Simulation summary

Task: estimate the TPSS result for P2O5 (P6_3/mmc).
Answer: CBM effective mass 0.59 mₑ

Task: estimate the PBEsol result for CuHf (Pm-3m).
Answer: D_calc 12.26 g/cm³, average nearest-neighbor distance 2.772 Å, cell parameter a 3.200 Å and average Hf-site bond length (8 nearest neighbors) 2.772 Å

Q: What does HSE06 give for Sc2In2AlN5 (R3m) (R3m configuration, 12% heteroatomic pairs)?
A: The calculated VBM–CBM gap is 2.64 eV.

Task: estimate the HSE06 result for Ta2Si (I4/mcm) (uniaxial strain ∥ [110]: +2.4%, transverse dimensions constant).
Answer: calculated VBM–CBM gap 0.00 eV
In experiments on unstrained Ta2Si (I4/mcm), the band gap is 0 eV (metallic, no gap).

Q: What does r2SCAN give for TaNb3Mo3Al (R3)?
A: The cell parameter a is 7.243 Å, the lattice parameter c is 8.872 Å, the D_calc is 9.571 g/cm³, the average nearest-neighbor distance is 2.629 Å, the min. Mo–1NN distance is 2.557 Å and the maximum distance from Mo to its first-shell neighbors is 3.159 Å.

Q: What does LDA give for GaSCl (Amm2)?
A: The CBM effective mass is 0.35 mₑ.

Task: estimate the r2SCAN result for Pb2SnS2Te (P3m1).
Answer: E_form -0.51 eV per atom

Q: What does PBEsol give for HgPb3Se2Te2 (Cmmm) ((010) biaxial strain, ε = -2.4%) (remark: doubtful)?
A: The energy difference ΔE with respect to the unstrained lattice is 16.01 meV atom⁻¹.

Q: What does r2SCAN give for YCoIn (C2/m)?
A: The θ_D^el is 241.0 K.

Task: estimate the r2SCAN result for Y4SeO2 (R-3m) ((11-20) biaxial strain, ε = -0.5%).
Answer: lattice parameter c 35.70 Å, D_calc 5.685 g/cm³, average nearest-neighbor distance 2.483 Å, min. O–1NN distance 2.364 Å, maximum distance from O to its first-shell neighbors 2.557 Å and strain along the (11-20) plane normal 0.323 %

Task: estimate the rVV10 result for USb (Fm-3m).
Answer: mean atomic volume 31.4 A^3/atom
When it is measured, the volume is 29.66 Å³/atom (diffraction).

Task: estimate the PBEsol result for Mg2CdZnO4 (P3m1) ((0001) biaxial strain, ε = +2.4%).
Answer: harmonic mean of the directional hole effective masses 0.919 mₑ, energy difference ΔE with respect to the unstrained lattice 6.314 meV atom⁻¹ and average of the two in-plane principal stresses (tension taken as positive) 3.171 GPa